DFT-PBEsol run on cubic Ta3Zn in Pm-3n, no. 223 finished: theoretical density = 15.10 g/cm³, average distance from each atom to its closest neighbor = 2.633 Å, lattice parameter a = 5.115 Å, ⟨d_NN⟩ (Zn site, 12-fold coordination) = 2.859 Å
DFT-r2SCAN run on CuO in P42/mmc finished: density of states N(E) averaged over approximately E_F ± 0.2 eV = 0.538 states/eV per atom, average band velocity magnitude at E_F = 3.070 10⁵ m/s
r2SCAN+D3(BJ) run on monoclinic C6H9AlF3NO in P2_1/c, no. 14 (remark: doubtful: two programs disagree under rVV10) finished: mean atomic volume = 9.6 Å^3/atom
vdW-DF-cx run on monoclinic Zr3W3C5 in Cm, no. 8, biaxially strained by +1% in the (001) plane finished: density of states N(E) averaged over approximately E_F ± 0.4 eV = 0.384 states/eV per atom
MACE-MPA-0 (machine-learned potential) run on tetragonal BaAuZn2Pb in I4mm, no. 107 finished: B_0 = 40 GPa
DFT-r2SCAN run on trigonal KNiO6I in P312, no. 149, -1.2% [0001] uniaxial strain finished: absorption edge at α = 10 μm⁻¹ = 1.934 eV, spectral reflectance at 589 nm = 30.29 %, optical constant n at 589 nm = 3.117, extinction coefficient κ (λ = 589 nm) = 0.967, optical constant n at 193 nm = 1.251, extinction coefficient κ (λ = 193 nm) = 0.640
DFT-HSE06 run on tetragonal WFe2Pt in I-4m2, no. 119 (remark: doubtful: it includes the strain energy of another functional's geometry) finished: E_form = 0.04 eV atom⁻¹
DFT-PBEsol run on triclinic Zn6S2Te3Se in P1, no. 1, at 1 GPa finished: electron band mass = 0.11 m₀
SG4 run on La2Cu2Au3 in C2/m, at 1 GPa finished: density of states N(E) averaged over approximately E_F ± 0.2 eV = 0.605 states/eV per atom
PBEsol+SOC run on Cr4AgHgSe8 in F-43m finished: density of states N(E) averaged over approximately E_F ± 0.4 eV = 0.325 states/eV per atom, largest local magnetic moment (spin contribution) = 2.925 μ_B, maximum on-site orbital magnetic moment (absolute value) = 0.015 μ_B
DFT-r2SCAN run on TaMoS2Se2, two-dimensional crystal, uniaxial Δa/a_0 = +1%, with a the shortest lattice vector finished: lattice parameter a = 3.375 Å, b lattice parameter = 5.783 Å, average distance from each atom to its closest neighbor = 2.472 Å, z_max − z_min of the atomic positions = 3.199 Å, smallest first-neighbour distance of molybdenum = 2.428 Å, distance from Mo to its farthest first-shell neighbor = 2.552 Å
DFT-PBEsol run on monoclinic KNa2Au3AsP in Cm, no. 8, ordered R3m structure finished: lattice parameter a = 9.997 Å, b lattice parameter = 5.768 Å, unit-cell parameter c = 7.201 Å, theoretical density = 7.051 g/cm³, average distance from each atom to its closest neighbor = 2.696 Å
PBE0 run on tetragonal Rb2KNbO4 in I-42m, no. 121 finished: calculated E_g^dir = 5.568 eV
HISS run on monoclinic ScW5 in C2/m, no. 12 finished: mean atomic volume = 16.4 Å^3/atom
DFT-HSE06 run on orthorhombic SiO2 in Pnma, no. 62 finished: calculated E_g^dir = 7.537 eV [measured: SiO2 (P42/mnm): optical gap = 8.75 eV (single crystal, 290 K, optical absorption threshold)]
optB88-vdW run on trigonal Hf2ZrNbS8 in P3m1, no. 156, -1.6% [1-100] uniaxial strain finished: calculated energy band gap = 0.00 eV